Calculated properties

* Ni2In-type SnMn2 (P6_3/mmc, no. 194), uniaxial strain ε = +1% along [1-100]: PBE N(E) within ~0.2 eV of EF 0.626 states/eV per atom, maximum site-projected spin moment 3.034 Bohr magnetons, ΔE vs. the undeformed cell 0.569 meV atom⁻¹, applied uniaxial stress (σ > 0 for tension) 1.170 GPa
* trigonal Hg2PI (P3m1, no. 156): r2SCAN N(E) within ~0.2 eV of EF 0.265 states/eV per atom, average electron speed at the Fermi level 6.480 10⁵ m/s
* half-Heusler copper manganese antimonide: optB86b-vdW (remark: not the ground state) N(E) within ~0.2 eV of EF 0.521 states/eV per atom, average electron speed at the Fermi level 5.376 10⁵ m/s, spin polarisation in the vicinity of the Fermi level -33.84 %, maximum site-projected spin moment 3.855 Bohr magnetons; vs experimental value: ordered moment = 3.8 μB (single crystal, for Mn, single-crystal neutron diffraction at low temperature)
* tetragonal VTaSe5 (I4mm, no. 107): PBE N(E) within ~0.2 eV of EF 0.565 states/eV per atom, spin polarisation in the vicinity of the Fermi level 37.63 %, maximum site-projected spin moment 0.914 Bohr magnetons
* WGeSi (Cm), +1% biaxial strain in the (001) plane: LDA N(E) within ~0.2 eV of EF 0.207 states/eV per atom
* tetragonal divanadium nitride (I4_1/amd, no. 141): r2SCAN N(E) within ~0.2 eV of EF 0.850 states/eV per atom
* rock-salt niobium carbide, in the NbN lattice: SCAN N(E) within ~0.2 eV of EF 0.343 states/eV per atom, average electron speed at the Fermi level 8.617 10⁵ m/s
* Pt (Fm-3m): PBEsol N(E) within ~0.2 eV of EF 1.791 states/eV per atom, average electron speed at the Fermi level 4.251 10⁵ m/s, arithmetic mean of the Voigt and Reuss shear moduli 66.13 GPa, Young's modulus E in the Hill approximation 184.1 GPa, elastic constant C11 350.7 GPa, elastic constant C12 250.9 GPa; vs experimental value: shear modulus = 64.1 GPa, Young's modulus = 170 GPa (polycrystal, wire), C11 = 348.7 GPa (single crystal, 300 K, inelastic X-ray scattering), C12 = 251 GPa (fcc)
* rhombohedral V5C2N3 (R-3m, no. 166), at a pressure of 8 GPa: PBEsol N(E) within ~0.2 eV of EF 0.606 states/eV per atom
* cubic NiCdAg3Se4 (P-43m, no. 215), uniaxial strain ε = +1% along [001]: SCAN N(E) within ~0.2 eV of EF 0.549 states/eV per atom, spin polarisation in the vicinity of the Fermi level 26.80 %, maximum site-projected spin moment 0.983 Bohr magnetons
* trigonal InCuCo (P3m1, no. 156): LDA N(E) within ~0.2 eV of EF 0.733 states/eV per atom
* ZnCu2O3, sheet: LDA N(E) within ~0.2 eV of EF 0.354 states/eV per atom